Y$_{2}$ScInN$_{4}$ in Cmmm, no. 65, -1.2% biaxial strain in the (001) plane | PBE0 | calculated band-gap energy: 2.6 eV
AgSc4AlSe8 in P-42m | SevenNet-l3i5 (machine-learned potential) | lowest q = 0 optical phonon frequency ν$_{opt}$ (minus sign if imaginary): 26.11 1/cm
silicon carbide (SiC) in Cmmm, no. 65, at 6 GPa | r²SCAN+D3(BJ) | unit cell dimension a: 3.658 Å | unit-cell edge length b: 9.575 Å | lattice parameter c: 3.109 Å | theoretical density: 2.446 g cm⁻³ | avg. NN distance r$_{NN}$: 1.607 Å | shortest C–neighbor distance in the first coordination shell: 1.365 Å; vs expt.: SiC (6H + 15R) at ambient pressure: density = 3.22 g/cm³ (ceramic, hot-pressed, Archimedes water immersion)
carbon (C) in Fd-3m, no. 227, +3% biaxial strain in the (110) plane | HSE | calculated band-gap energy: 5.0 eV; vs expt.: unstrained C (diamond, Fd-3m): band gap = 5.5 eV (300 K)
vacancy-ordered double perovskite cesium tellurium chloride | PET-MAD-S 1.6 (machine-learned potential) | volume: 33 Å^3/atom; vs expt.: volume = 31.65 Å³/atom (diffraction)
Hg$_{2}$Mg$_{4}$SeTe$_{5}$ in P3m1, no. 156, +1.6% uniaxial strain along [11-20], other dimensions held | r²SCAN | ΔE vs. the undeformed cell: 1.512 meV atom⁻¹ | uniaxial stress σ (positive in tension): 0.894 GPa
CsNa2LaBr6 in R3 | r²SCAN | calculated band-gap energy: 4.3 eV
VMoSi$_{4}$C$_{6}$ in P3m1, no. 156 | HISS | density of states within about 0.4 eV of the Fermi energy: 0.179 states/eV per atom
ZnIn$_{2}$S$_{2}$Se$_{2}$ in P1, no. 1, at 8 GPa | GGA-PBEsol (remark: without LO-TO splitting) | highest optical phonon frequency at Γ: 348 1/cm
SrAg$_{3}$Ga$_{2}$ in P6/mmm, no. 191 | MACE-MPA-0 (machine-learned potential) | volume: 22 Å^3/atom
half-Heusler HfIrSb in F-43m, no. 216 | GGA-PBEsol | lowest q = 0 optical phonon frequency ν$_{opt}$ (minus sign if imaginary): 163.4 1/cm | Δn (n$_{e}$ − n$_{o}$): 0.000
LaRh$_{2}$Si$_{2}$N in I4/mmm, no. 139 | vdW-DF3-opt1 | volume: 16 Å^3/atom
Sc$_{2}$SrSnO$_{6}$ in R3, no. 146 | MGGAC | calculated band-gap energy: 4.3 eV
In$_{4}$Ga$_{2}$AlAsSb$_{6}$ in Cm, no. 8 | PET-MAD-S 1.6 (machine-learned potential) | ΔE$_{f}$: -0.2 eV per atom
CsRb$_{2}$Au$_{3}$As$_{2}$ in R-3m, no. 166 | LDA | reciprocal of the direction-averaged inverse hole effective mass: 0.285 m₀
L21 NbRu$_{2}$Al, +1.6% uniaxial strain along [001] | GGA-PBEsol (remark: without LO-TO splitting) | highest optical phonon frequency at Γ: 307 1/cm